Calculated properties

CsRbK2Pt2Te4 in C2, -1% biaxial strain in the (010) plane
functional: HSE06
length of lattice vector a: 9.032 Å
unit-cell parameter b: 10.81 Å
c lattice constant: 7.953 Å
density: 5.706 g/cm3
mean nearest-neighbour (NN) spacing: 3.038 Å
smallest first-neighbour distance of platinum: 2.636 Å

ordered SnSe0.5Te0.5 in Pmn21
functional: GW (G0W0@HSE06)
calculated bandgap: 0.84 eV

D03-ordered triiron aluminide, -1.2% uniaxial strain along [111]
functional: PET-OMat-S (machine-learned potential)
volume per atom: 11.6 Å3/atom

Cd2Hg3ZnS6 in Cm, at 8 GPa
functional: SOGGA11-X
calculated direct gap E_g,dir: 3.336 eV

MgCd2Te3 in C2, +1.5% shear strain between [100] and [010]
functional: HISS+SOC
calculated direct gap E_g,dir: 1.792 eV
hole effective mass m_h* harmonically averaged over directions: 0.384 mₑ

wolframite indium orthotantalate in P2/c, -1% uniaxial strain along [100]
functional: PBEsol
volume per atom: 12.1 Å3/atom
measured: unstrained InTaO4 (P2/c): volume = 11.98 Å³/atom (diffraction)

MgSc4Al5 in P4/mmm
functional: r²SCAN+D3(BJ)
density of states within about 0.2 eV of the Fermi energy: 0.504 states/eV per atom

RbGaBr6 in P1
functional: PBEsol
remark: doubtful
m_e*: 1.94 mₑ

HfTaZr in P4/nmm
functional: vdW-DF3-opt2
remark: doubtful: it includes the strain energy of another functional's geometry
formation enthalpy: 0.14 eV/atom

Mg4SeSTe2 in C2
functional: DD-RSH-CAM
calculated bandgap: 3.72 eV

LaAuGe in P63/mmc
functional: TM
remark: doubtful: it includes the strain energy of another functional's geometry
formation enthalpy: -0.88 eV/atom

Cs2LuScTe4 in R-3m
functional: HSE06
calculated direct gap E_g,dir: 2.354 eV
modulus of rigidity (Hill average): 18.03 GPa
E_Hill: 45.03 GPa
elastic stiffness constant C11: 53.83 GPa
elastic stiffness constant C12: 15.39 GPa
elastic stiffness constant C13: 18.01 GPa

Hf3ZrSb2As2 in P-3m1, +3% biaxial strain in the (10-10) plane, other dimensions held
functional: PBEsol
strain energy E_s: 30.97 meV/atom
⟨σ_∥⟩ (tension positive): 7.372 GPa

Ca2Pd2Zn in Immm
functional: MACE-MPA-0 (machine-learned potential)
formation enthalpy: -0.70 eV/atom

NbMo2Se4Te2 in P-6m2, +1.6% uniaxial strain along [11-20]
functional: r²SCAN+D3(BJ)
spin polarization near E_F: 0.44 %
maximum local spin moment: 0.342 Bohr magnetons

CrPd3Rh5 in Imm2
functional: PBEsol
magnetic moment per atom: 0.02 μ_B/atom

Cr2AgN in Pmmn
functional: PBEsol
remark: not the ground state; doubtful
maximum local spin moment: 2.076 Bohr magnetons

Cs2OsCl2Br4 in I4/mmm
functional: BLYP
density of states within about 0.2 eV of the Fermi energy: 0.695 states/eV per atom
spin polarization near E_F: -99.89 %
maximum local spin moment: 1.325 Bohr magnetons

Hf2WSi2Ge in Cmmm
functional: PBEsol
remark: doubtful: it relaxed to a cell whose proportions differ from the given one's by over 8%
density of states within about 0.2 eV of the Fermi energy: 0.543 states/eV per atom

SnGe5 in Cm
functional: PBEsol
volume per atom: 24.7 Å3/atom

Fe5Ge in P-3m1, +1% biaxial strain in the (11-20) plane
functional: PBEsol
length of lattice vector a: 3.999 Å
c lattice constant: 4.926 Å
density: 8.635 g/cm3
mean nearest-neighbour (NN) spacing: 2.425 Å
smallest first-neighbour distance of iron: 2.418 Å
longest Fe–X distance (X = first-shell neighbor): 2.895 Å

Ca4Pd3PtZn2 in C2
functional: PET-OMat-S (machine-learned potential)
remark: without LO-TO splitting
highest optical phonon frequency at Γ: 210 cm^-1

KCdCl2Br in P4/mmm
functional: BLYP
elastic stiffness constant C13: 14.42 GPa
elastic stiffness constant C33: 42.86 GPa
elastic stiffness constant C44: 7.35 GPa
Poisson's ratio (Hill): 0.320
longitudinal sound velocity v_l (polycrystalline): 3.544 km/s
S-wave velocity of the polycrystalline material: 1.822 km/s

K2MoF6 in P-3m1
functional: LDA
formation enthalpy: -2.89 eV/atom